DFT-PBE gives diamond cubic Si in Fd-3m a G_VRH of 62.67 GPa, a VRH Young's modulus of 152.2 GPa, an elastic constant C11 of 153.2 GPa, an elastic constant C12 of 56.81 GPa and an elastic constant C44 of 74.73 GPa. Experimentally, it has a shear modulus of 66.5 GPa, a Young's modulus of 160 GPa (roughly), a C11 of 166 GPa (cubic, single crystal, 298 K), a C12 of 64 GPa (single crystal, 300 K) and a C44 of 79.6 GPa (cubic, single crystal, 298 K).
HSE06@PBE gives ordered Al0.5Ga0.5N in P4/mmm (-0.5% uniaxial strain parallel to [110]) a calculated VBM–CBM gap of 2.37 eV.
DFT-PBEsol gives ordered SrClBr0.5I0.5 in R3m a V/N of 33.4 Å^3/atom.
PBE+D3 gives rocksalt NaCl (-3% uniaxial strain parallel to [111]) a lowest zone-centre optic mode frequency (negative when imaginary) of 152.1 cm^-1, an average ε_∞ of 2.513, a directionally averaged long-wavelength refractive index of 1.585 and a birefringence Δn (n_e − n_o) of -0.003. In experiments on unstrained NaCl (Fm-3m), the electronic permittivity is 2.32. In experiments on unstrained NaCl (rocksalt, Fm-3m), the refractive index is 1.544 (white light).
DFT-HSE06 gives a 2D form of ordered MoSe0.5Te1.5 (uniaxial strain of +1% in the sheet plane, transverse to the shortest primitive vector, no Poisson relaxation) a calculated VBM–CBM gap of 1.72 eV.
PET-OMat-S (machine-learned potential) predicts that SrMg2CaH8 in P-3m1 has a V/N of 16.7 Å^3/atom.
RPBE predicts that D03 Fe3Ge has a mean Fermi speed of 3.251 10⁵ m/s, a near-E_F spin polarization of -27.69 % and a largest local magnetic moment (spin contribution) of 2.540 μ_B. Experimentally, Fe3Ge (Pm-3m) has an ordered moment of 2.2 μB (for Fe, magnetization and Mossbauer spectroscopy).
DFT-PBE predicts that Cd2TiMnO6 in P4/mmm has a lattice constant a of 3.842 Å, a c-axis length of 7.613 Å, a volumetric mass density of 6.261 g/cm³ and an average nearest-neighbor distance of 2.047 Å.
revPBE gives NiPt in Pm-3m a N(E) within ~0.2 eV of E_F of 1.610 states/eV per atom and a mean Fermi speed of 3.326 10⁵ m/s.
rigid-ion Morse (force field) predicts that ordered Ba0.5Sr0.5ZrO3 in Fm-3m ((111) in-plane biaxial strain of +0.8%) has a V/N of 14.7 Å^3/atom.
DFT (LDA) predicts that MgAg2 in Immm (-2.25% axial strain along [001] at fixed cross-section) has an average nearest-neighbor distance of 2.801 Å, a minimum first-shell distance around Mg of 2.801 Å and a d_max from Mg to its first coordination shell of 3.040 Å.
DFT-PBEsol gives YInO3 in R32 (remark: doubtful) a direction-averaged hole mass m_h (harmonic mean) of 2.399 mₑ.
MACE-MPA-0 (machine-learned potential) predicts that SiO2 in Cc has a V/N of 15.8 Å^3/atom. As measured, it has a volume of 14.74 Å³/atom (diffraction).
DFT-PBEsol gives ordered Sn0.25Si0.25Ge0.5 in I-42d ((001) in-plane biaxial strain of +3%) an elastic strain energy of 14.16 meV/atom and a mean in-plane normal stress in the tension-positive convention of 3.002 GPa.
AM05 predicts that Sc2AlGa3N6 in Cm (at 6 GPa) has a calculated smallest direct gap of 1.774 eV.
MACE-MPA-0 (machine-learned potential) predicts that CdZnGa4O8 in F-43m has a V/N of 11.4 Å^3/atom.
HSE06@PBE gives M'-LuTaO4 in P2/c (+2% axial strain along [010] at fixed cross-section) a calculated VBM–CBM gap of 6.09 eV.
DFT-PBEsol gives YbH2 in Pnma (+2% axial strain along [100] at fixed cross-section) an average nearest-neighbor distance of 2.241 Å and a minimum first-shell distance around Yb of 2.180 Å.
DFT-PBEsol predicts that MnFeAl2 in P4/mmm (-0.5% uniaxial strain parallel to [100]) has a V/N of 12.1 Å^3/atom.
DFT-PBEsol predicts that Ti2ZrCN2 in I4/mmm (-4.5% biaxial strain in the (110) plane) has a calculated VBM–CBM gap of 0.00 eV.
DFT-PBEsol gives HfNb2O6 in P-3m1 a volumetric mass density of 8.357 g/cm³, an average nearest-neighbor distance of 2.123 Å, a lattice constant a of 3.584 Å, a c-axis length of 8.222 Å and an average distance from the Nb site to its 8 nearest neighbors of 2.142 Å.
DFT-r2SCAN gives CaY2CrO6 in R-3 ((0001) in-plane biaxial strain of -3%) (remark: doubtful: the cells may be in different spin or electronic states, so their differences needn't come from the stated change) a largest local magnetic moment (spin contribution) of 1.965 μ_B.
WC gives Mn2Co2N in P4/mmm ((110) in-plane biaxial strain of -1%) a N(E) within ~0.2 eV of E_F of 1.362 states/eV per atom, a near-E_F spin polarization of 18.63 % and a largest local magnetic moment (spin contribution) of 1.649 μ_B.
EAM (force field) predicts that TiW in Cmmm (+3% uniaxial strain parallel to [010]) (remark: without LO-TO splitting) has a highest Γ-point phonon frequency of 282 cm^-1.
DFT-PBE gives Cs2AgGaCl6 in P-3m1 (+1.6% uniaxial strain parallel to [0001]) a V/N of 32.5 Å^3/atom.
DFT-PBE predicts that MoNiSi in F-43m has a net magnetization of 0.50 μ_B/atom.
DFT-PBEsol gives FeCo2Pt in Pmm2 (+1.6% uniaxial strain parallel to [010]) a V/N of 12.0 Å^3/atom.
PET-OMat-S+D3(BJ) (machine-learned potential) gives B20 CoSi in P213 (-4.5% biaxial strain in the (001) plane, other dimensions held) (remark: without LO-TO splitting) a highest Γ-point phonon frequency of 540 cm^-1. Measurements on unstrained CoSi (P213) find a highest zone-centre phonon of 420 cm⁻¹ (single crystal, infrared reflectivity).
PBE+D3(BJ) gives GaNbTe4 in P2/m a volumetric mass density of 6.910 g/cm³, an average nearest-neighbor distance of 2.795 Å, a lattice constant a of 6.447 Å, a b-axis length of 3.453 Å, a c-axis length of 7.288 Å and a conventional-cell β of 94.41 deg.
DFT-PBEsol predicts that ordered Ta0.5Nb0.5N in P-6 ((0001) in-plane biaxial strain of -1.6%) has an ε_⊥ (normal to the (0001) plane) of 0.905 %.
PET-OMAD-S (machine-learned potential) gives WS3 in Pm-3m a bulk modulus K of 101 GPa.
DFT-PBEsol predicts that FeCoPd in P3m1 has a lattice constant a of 2.632 Å, a c-axis length of 6.174 Å, a volumetric mass density of 9.918 g/cm³, an average nearest-neighbor distance of 2.484 Å, a minimum first-shell distance around Fe of 2.413 Å and a d_max from Fe to its first coordination shell of 2.632 Å.